DFT results

r2SCAN gives trigonal Au₂In₆Sn (space group P3̄m1) (biaxial ε∥ = -2.4%, (0001) plane) a volume of 25.1 Å³/atom. SevenNet-0 (machine-learned potential) predicts that tetragonal CdMnSe₂ (space group I4̄2d) has a bulk modulus of 53 GPa. LDA predicts that tetragonal Sn₂ZrTiO₄S₂ (space group I4mm) has a formation energy of -2.19 eV/atom. PBEsol predicts that rock-salt LaS has a density of 5.801 g/cm³, a mean distance to the nearest neighbour of 2.903 Å, a lattice constant a of 5.806 Å and a mean distance from the S site to its 6 nearest neighbours of 2.903 Å. As measured, it has a density of 5.61 g/cm³ (cubic, 298 K) and a = 5.84 Å (rock-salt). PBE predicts that monoclinic Ba₂Bi₂O₅ (space group P2₁/c) (remark: doubtful) has a hole mass (harmonic mean over directions) of 1.265 m_e. r2SCAN gives a sheet of SnPtSe4 (+2% biaxial strain in its plane) an electron affinity of 4.71 eV. PBE gives hexagonal InGaN₂ (space group P6̄m2) a volume of 13.6 Å³/atom. GW (G0W0 from PBEsol) predicts that hexagonal La₂O₃ ((0001) plane strained biaxially by +2.25%, remaining dimensions unchanged) has a calculated band gap of 5.24 eV. As measured, unstrained La2O3 (P-3m1) has a band gap of 5.5 eV (optical edge). LDA gives C14 YOs2 (space group P63/mmc) (-1.5% biaxial strain in the (0001) plane) a density of states within about 0.4 eV of the Fermi level of 0.822 states/eV per atom and a mean in-plane stress, positive in tension of -5.901 GPa. WC gives 2H-BaMnO₃ (space group P6₃/mmc) (FM state) (remark: doubtful: it includes the strain energy of another functional's geometry) a formation energy of -2.29 eV/atom. PBEsol predicts that tetragonal BaMn₂Sb₂ (space group I4/mmm) has a density of 6.438 g/cm³, a mean distance to the nearest neighbour of 2.836 Å, a lattice constant a of 4.301 Å, a lattice constant c of 13.69 Å and a mean distance from the Sb site to its 4 nearest neighbours of 2.653 Å. In the lab, it shows a = 4.397, c = 14.33 Å (tetragonal ThCr2Si2-type, single crystal, 300 K, single-crystal XRD). PBE predicts that B2 NiZn (uniaxial strain ∥ [001]: -1.2%) has a density of states within about 0.2 eV of the Fermi level of 0.591 states/eV per atom and a mean Fermi velocity of 4.771 10⁵ m/s. PBEsol gives orthorhombic GeSnO₄ (space group Pmn2₁) a mean electron effective mass of 0.19 m_e. LDA gives a sheet of Sn2PtSSe5 (+3% biaxial strain in its plane) (remark: doubtful) an electron affinity of 5.08 eV. revTPSS gives CuPt-type Ga₂AsSb a calculated band gap of 0.00 eV. As measured, GaAs0.5Sb0.5 (alloy, F-43m) has a band gap of 0.81 eV. r2SCAN+D3(BJ) predicts that trigonal In₃GaTe₄ (space group P3m1) (biaxial ε∥ = -3%, (0001) plane) has a lattice constant a of 4.125 Å, a lattice constant c of 17.97 Å, a density of 5.800 g/cm³, a mean distance to the nearest neighbour of 2.730 Å, a shortest distance from Ga to its first shell of neighbours of 2.603 Å and a longest distance from Ga to its first shell of neighbours of 2.685 Å. PET-OMat-S (machine-learned potential) predicts that rhombohedral Ga₄Al₃N₇ (space group R3m) has a lowest optical phonon at the zone centre (negative if imaginary) of 71.23 cm⁻¹. r2SCAN gives tetragonal Nb₂CN (space group I4/mmm) a formation energy of -0.95 eV/atom. PBEsol gives tetragonal RuCuAl₄ (space group P4/mmm) (biaxial ε∥ = -1.5%, (110) plane) a density of states within about 0.2 eV of the Fermi level of 0.340 states/eV per atom, an energy relative to the unstrained cell of 4.888 meV/atom and a mean in-plane stress, positive in tension of -3.237 GPa. PBEsol gives VMo3Ge4Si4 (space group Imm2) (+2.4% biaxial strain in the (001) plane, other dimensions held) a density of states within about 0.4 eV of the Fermi level of 0.318 states/eV per atom. PBE predicts that tetragonal Be₁₂V (space group I4/mmm) (remark: doubtful: it includes the strain energy of another functional's geometry) has a formation energy of -0.10 eV/atom. PBE predicts that NaLiC2 (space group Imm2) (+2% biaxial strain in the (010) plane) has a volume of 15.9 Å³/atom. PET-OMAD-S (machine-learned potential) gives monoclinic Zn₄S₃O (space group Cm) (biaxial ε∥ = -2.4%, (010) plane) a volume of 16.7 Å³/atom. PBE gives rock-salt MgS (space group Fm3̄m) a static dielectric constant of 16.0. When MgS (Fm-3m) is measured, the static permittivity is 11 (rock salt). SevenNet-0+D3(BJ) (machine-learned potential) predicts that tetragonal TaAs (space group I4₁md) (remark: without LO-TO splitting) has a highest zone-center phonon frequency of 228 cm-1. Experimentally, TaAs (I41md) has a highest zone-centre phonon of 260.9 cm⁻¹ (non-centrosymmetric body-centred tetragonal, single crystal, 300 K, polarized Raman scattering). GLLB-SC gives monoclinic GeSi₃O₈ (space group C2/m) (biaxial ε∥ = +1%, (010) plane) a calculated smallest direct gap of 6.427 eV. PBE+rVV10L predicts that a sheet of In6TeSSe4 (+3.2% uniaxial strain in its plane, at right angles to a shortest lattice vector, other dimensions held) (remark: doubtful) has an ionization energy of 5.75 eV. PBEsol gives tetragonal LiSbHf₂O₆ (space group I4̄2m) (at 4 GPa) a mean electron effective mass of 0.47 m_e. PBE predicts that an ultrathin sheet of MoReS₄ (uniaxial strain of +1% parallel to the shortest primitive vector) (remark: without LO-TO splitting) has a highest zone-center phonon frequency of 410 cm-1. PBE gives hexagonal PtAu (space group P6̄m2) a density of states within about 0.2 eV of the Fermi level of 0.516 states/eV per atom, a mean Fermi velocity of 7.200 10⁵ m/s and an energy relative to the CuPt type structure of 17.72 meV/atom. PET-OMat-S+D3(BJ) (machine-learned potential) gives hexagonal SnSSe (space group P6₃mc) ((0001) plane strained biaxially by +1.6%, remaining dimensions unchanged) an energy relative to the unstrained cell of 5.423 meV/atom and a mean in-plane stress, positive in tension of 2.148 GPa. PBEsol predicts that TaVC2 (space group P4/mmm) (on the lattice of TaNbC2) has a mean distance to the nearest neighbour of 2.217 Å and a mean distance from the V site to its 6 nearest neighbours of 2.223 Å.